We ran HSE06 on Hf₂ZrVMn₂Si₄ (space group Cm, no. 8) (+2.4% uniaxial strain along [010], other dimensions held) and found that its computed bandgap is 0.0 eV.
We ran MACE-MPA-0 (machine-learned potential) on YSc4Pt5 (space group P4/mmm) and found that its enthalpy of formation is -1.2 eV/atom.
We ran r2SCAN+rVV10 on indium suboxide (In₂O) (space group Fd3̄m, no. 227) and found that its computed minimum vertical band gap is 0.454 eV.
When Sc₄RuPd₂Zn (space group R3̄m, no. 166) is calculated with HSE06, the density of states N(E) averaged over approximately EF ± 0.2 eV is 0.437 states/eV per atom, the Voigt–Reuss–Hill shear modulus is 50.57 GPa, the Young's modulus (Voigt–Reuss–Hill average) is 131.7 GPa, the C11 is 179.2 GPa, the C12 is 84.06 GPa and the C13 is 75.65 GPa.
We ran MS1 on Ti₃MoSi₄C₈ (space group R3m, no. 160) and found that its density of states N(E) averaged over approximately EF ± 0.4 eV is 0.217 states/eV per atom.
We ran PBEsol on CuTi4Al5 (space group P4/mmm) and found that its lowest zone-center optical phonon frequency (negative if imaginary) is 85.49 cm^-1.
When Ta₃W₂Mo₃ (space group Pmmm, no. 47) (+2% biaxial strain in the (001) plane, other dimensions held) is calculated with r2SCAN, the computed bandgap is 0.0 eV.
When krypton (Kr) (space group Fm3̄m, no. 225) (at 6 GPa) is calculated with PET-OMat-S+D3(BJ) (machine-learned potential), the volume per atom is 33 Å³ per atom.
When CsTlVF₂Br₄ (space group I4̄m2, no. 119) is calculated with WC, the magnetic moment per atom is 0.1 μ_B/atom.
We ran HSE06 on RbBe₄As₃ (space group P4/mmm, no. 123) (on the lattice of CsBe4As3) and found that its computed bandgap is 1.1 eV.
We ran HSE06 on La₄SbP₂Se (space group P2/m, no. 10) (on the lattice of La4AsP2Se) and found that its density of states N(E) averaged over approximately EF ± 0.2 eV is 0.246 states/eV per atom.
When Mg₆Ir₂Ag (space group P3̄m1, no. 164) is calculated with MACE-MPA-0 (machine-learned potential), the lowest zone-center optical phonon frequency (negative if imaginary) is 56.46 cm^-1.
We ran GW (G0W0@r2SCAN) on HfTi7O16 (space group P1) and found that its computed minimum vertical band gap is 3.884 eV.
When Si₂H₄O₂SSe (space group Pc, no. 7) (on the lattice of Ge2H4O2SSe) is calculated with DSH, the computed bandgap is 5.6 eV.
We ran PET-OMat-S (machine-learned potential) on Au₃Cd (space group I4/mmm, no. 139) (+1% uniaxial strain along [110]) and found that its strain energy Es is 0.261 meV per atom and its longitudinal stress in uniaxial tension (+) or compression (−) is 0.417 GPa.
When C10H7F2NO3S (space group P-1) is calculated with r2SCAN+D3(BJ), the conduction-band effective mass is 3.19 m_e.
We ran MACE-MPA-0 (machine-learned potential) on Zr₂Mn (space group I4/mmm, no. 139) and found that its enthalpy of formation is 0.0 eV/atom.
We ran r2SCANh on Ga₂SnGeO₇ (space group Cm, no. 8) (on the lattice of In2SnGeO7) and found that its computed bandgap is 2.5 eV.
We ran TM on TiIrGe (space group P-6m2) and found that its volume per atom is 15 Å³ per atom.
When NaH6PO6 (space group P212121) (at 5 GPa) is calculated with r2SCAN (remark: without LO-TO splitting), the highest optical phonon frequency at Γ is 3716 cm^-1.
We ran HSE06 on ordered Ba₀.₅Ca₀.₅Mn₂As₂ (space group Pm, no. 6) (+1% biaxial strain in the (001) plane) (remark: doubtful: the result may have an error that comes from the set-up or the analysis) and found that its magnetic moment per atom is 0.0 μ_B/atom.
When TaAl₂ (space group P6₄22, no. 181) is calculated with WC, the computed bandgap is 0.0 eV.
In experiments on SeO2 (P42/mbc), the volume is 14.65 Å³/atom (173 K, diffraction). When selenium dioxide (SeO₂) (space group P1, no. 1) is calculated with rev-vdW-DF2, the volume per atom is 16 Å³ per atom.
We ran MN12-L on VCr2B4 (space group Immm) and found that its computed bandgap is 0.0 eV.
When Sr₃Ge₂O₇ (space group I4/mmm, no. 139) (+3% uniaxial strain along [110], other dimensions held) is calculated with PBEsol, the computed minimum vertical band gap is 1.893 eV.
When Tl₂NbBr₆ (space group C2/m, no. 12) is calculated with LAK (remark: doubtful: it includes the strain energy of another functional's geometry), the enthalpy of formation is -1.2 eV/atom.
When Co₄Au₅ (space group I4/mmm, no. 139) (no spin) is calculated with PBEsol, the unit-cell parameter a is 8.572 Å, the c-axis length is 3.436 Å, the ρ is 16.05 g/cm3 and the nearest-neighbor distance averaged over all atoms is 2.542 Å.
We ran TM on ordered Hg₀.₇₅Mg₀.₂₅S₀.₅Se₀.₅ (space group Cmm2, no. 35) and found that its threshold energy for strong absorption (10 per micrometer) is 1.978 eV, its reflectance (589 nm) is 29.07 %, its n at 589 nm is 3.227, its extinction coefficient κ (λ = 589 nm) is 0.575, its n at 193 nm is 2.129 and its extinction coefficient κ (λ = 193 nm) is 1.530.
When LiAgPbSe₂ (space group P2/c, no. 13) is calculated with LDA, the computed minimum vertical band gap is 1.178 eV.
We ran PET-OMAD-S+D3(BJ) (machine-learned potential) on ordered Hf₀.₇₅Zr₀.₂₅S₁.₂₅Se₀.₇₅ (space group P3m1, no. 156) and found that its bulk modulus is 47 GPa.
When MgAuF₅ (space group P1̄, no. 2) is calculated with PET-MAD-S 1.6 (machine-learned potential), the enthalpy of formation is -2.3 eV/atom.
We ran PBEsol on ordered Sc₀.₅In₀.₂₅Ga₀.₂₅N (space group Ima2, no. 46) and found that its enthalpy of formation is -1.0 eV/atom.